Calculated properties

formula, symmetry, case, experimental value, theory, result
Au1 Ru2 Sc3, Cmmm, -, -, WC, density of states within about 0.2 eV of the Fermi level 0.315 states/eV per atom
B1 Mn2, I4/mcm, -, -, HSEsol, density of states within about 0.2 eV of the Fermi level 0.444 states/eV per atom
gamma′-Co4N, -, "+2% strain along [111], no Poisson relaxation", "Co4N (Pm-3m): ordered moment 1.43 μB (film, for Co, 300 K, XMCD)", DFT (PBEsol), "density of states within about 0.2 eV of the Fermi level 1.335 states/eV per atom; spin polarisation near the Fermi level -79.76 %; largest spin moment on one atom 1.937 μB; energy relative to the unstrained cell 4.443 meV/atom; uniaxial stress, positive in tension 6.955 GPa"
In2 Li1 Rh1, Fm-3m, -, -, WC, density of states within about 0.2 eV of the Fermi level 0.373 states/eV per atom; mean Fermi velocity 8.960 10⁵ m/s
NiCu2Pt, P4/mmm, -, -, DFT (PBEsol), density of states within about 0.2 eV of the Fermi level 1.297 states/eV per atom; mean Fermi velocity 2.644 10⁵ m/s; shear modulus (Hill average) 69.30 GPa; Young's modulus (Hill average) 187.5 GPa; elastic constant C11 267.4 GPa; elastic constant C12 187.4 GPa
TiNiAl2, Cmcm, on the lattice of ScNiAl2, -, HSE06 hybrid DFT, density of states within about 0.2 eV of the Fermi level 0.445 states/eV per atom
Ag1 Lu2 Pd1, P4/mmm, constrained to the Y2PdAg lattice, -, PBEsol+U+SOC, density of states within about 0.2 eV of the Fermi level 0.663 states/eV per atom
Co2N, Pnnm, +2.4% biaxial strain in the (001) plane, -, mBEEF, "density of states within about 0.2 eV of the Fermi level 0.764 states/eV per atom; energy relative to the unstrained cell 13.18 meV/atom; mean in-plane stress, positive in tension 9.492 GPa"